Simulation summary

Q: What does r2SCAN+rVV10 give for tetragonal Ag2HgSiS4 in I-4?
A: The volume is 22.1 Å³ per atom.

Q: What does DFT (r2SCAN) give for NbVO2Cl4 in P1?
A: The volume is 20.5 Å³ per atom.

Q: What does DFT (r2SCAN) give for triclinic Ba3AlN3 in P-1?
A: The volume is 20.2 Å³ per atom.

Task: estimate the r2SCAN+D4 result for monoclinic Pt6SbAsTe2 in P2_1/m.
Answer: volume 20.1 Å³ per atom

Q: What does DFT (PBEsol) give for tetragonal Ir2Pt4InSn in P4/mmm?
A: The volume is 15.7 Å³ per atom.

Task: estimate the hybrid DFT (HSE06) result for monoclinic TiSi39C40 in Pm.
Answer: volume 10.3 Å³ per atom

Task: estimate the r2SCAN+U+rVV10 result for rhombohedral GaMoF6 in R-3.
Answer: volume 12.2 Å³ per atom

Task: estimate the DFT (r2SCAN) result for tetragonal Li4Au2InSn in P4/mmm.
Answer: volume 16.4 Å³ per atom

Q: What does r2SCAN+U give for tetragonal ThNpO4 in P4/mmm?
A: The volume is 14.0 Å³ per atom.

Q: What does r2SCAN+rVV10 give for rhombohedral Pt2Te3 in R-3m?
A: The volume is 24.0 Å³ per atom.
As measured, it has a volume of 23.54 Å³/atom (diffraction).

Task: estimate the hybrid DFT (HSE06) result for SrLaZrTaO4N2 in Pc.
Answer: volume 13.5 Å³ per atom

Task: estimate the r2SCAN+rVV10 result for triclinic ordered As2Te1.5S1.5 in P1.
Answer: volume 27.6 Å³ per atom

Q: What does DFT (r2SCAN) give for trigonal Na2LiMgB6C6 in P312?
A: The volume is 9.6 Å³ per atom.

Task: estimate the DFT (r2SCAN) result for tetragonal BePd2S3 in I-4m2.
Answer: volume 17.4 Å³ per atom

Q: What does DFT (PBEsol) give for cubic Be6Si5O12 in I-43m?
A: The volume is 9.9 Å³ per atom.

Q: What does r2SCAN+rVV10 give for orthorhombic RbErSbF7 in Cmcm?
A: The volume is 17.0 Å³ per atom.

Task: estimate the r2SCAN+U result for orthorhombic Bi2MoO6 in Pca2_1.
Answer: volume 13.9 Å³ per atom
When it is measured, the volume is 13.62 Å³/atom (diffraction).

Q: What does r2SCAN+rVV10 give for monoclinic ordered Mg0.25Zn0.75Sb in P2_1?
A: The volume is 25.0 Å³ per atom.

Q: What does r2SCAN+rVV10 give for K2HgCl4 in Cmmm?
A: The volume is 32.5 Å³ per atom.
In experiments on K2HgCl4 (Pnma), the volume is 30.60 Å³/atom (diffraction).

Task: estimate the DFT (r2SCAN) result for tetragonal Ni4Pd5 in I4/mmm.
Answer: volume 13.2 Å³ per atom

Task: estimate the hybrid DFT (HSE06) result for stannite Cu2CdSiTe4 in I-42m.
Answer: volume 28.2 Å³ per atom

Q: What does DFT (r2SCAN) give for Mo2Mn3Ge3 in P63/mcm?
A: The volume is 15.4 Å³ per atom.

Q: What does DFT (r2SCAN) give for Re8CuAl5 in P4/nmm?
A: The volume is 14.0 Å³ per atom.

Task: estimate the DFT (r2SCAN) result for rhombohedral Ru3RhSb9Te3 in R3.
Answer: volume 25.4 Å³ per atom